{"compound": "rutile (titanium dioxide)", "system": "(001) biaxial strain, ε = -2%", "method": "PBEsol", "V/N [A^3/atom]": 10.1, "experiment": "unstrained TiO2 (P42/mnm): volume 10.39 Å³/atom (300 K, diffraction)"}
{"compound": "Mn2FePtZn4", "space_group": "Pmmm", "system": "+2% uniaxial strain along [100]", "method": "PBEsol", "V/N [A^3/atom]": 13.1}
{"compound": "gallium antimonide-I", "method": "SCAN", "V/N [A^3/atom]": 28.4}
{"compound": "geikielite (MgTiO3)", "space_group": "R-3", "method": "rigid-ion Morse (force field)", "V/N [A^3/atom]": 10.6, "experiment": "volume 10.25 Å³/atom (diffraction)"}
{"compound": "LaPbAlNbO₆", "space_group": "F4̄3m, no. 216", "system": "at 20 GPa", "method": "r2SCAN", "V/N [A^3/atom]": 11.1}
{"compound": "B3 aluminum arsenide", "method": "WC", "V/N [A^3/atom]": 22.9, "experiment": "volume 22.67 Å³/atom (diffraction)"}
{"compound": "ordered Sn₀.₃₇₅Si₀.₆₂₅", "space_group": "P4̄3m, no. 215", "system": "-1.2% axial strain in the [111] direction", "method": "MACE-MPA-0 (machine-learned potential)", "V/N [A^3/atom]": 25.6}
{"compound": "α-ruthenium tetraphosphide", "method": "PBE", "V/N [A^3/atom]": 15.6, "experiment": "RuP4 (P-1): volume 15.44 Å³/atom (diffraction)"}
{"compound": "Sn₂Ge₅Se₇", "space_group": "C2/m, no. 12", "system": "-3% axial strain in the [001] direction", "method": "SevenNet-l3i5 (machine-learned potential)", "V/N [A^3/atom]": 24.2}
{"compound": "fcc silver", "method": "r2SCAN", "V/N [A^3/atom]": 17.4, "experiment": "volume 16.87 Å³/atom (diffraction)"}
{"compound": "RuCo₂NiSi₈", "space_group": "C2/m, no. 12", "method": "MACE-MPA-0 (machine-learned potential)", "V/N [A^3/atom]": 13.6}
{"compound": "ordered In₀.₂₅Al₀.₇₅P", "space_group": "R3m, no. 160", "system": "(101̄0) biaxial strain, ε = +1.5%", "method": "WC", "V/N [A^3/atom]": 22.3}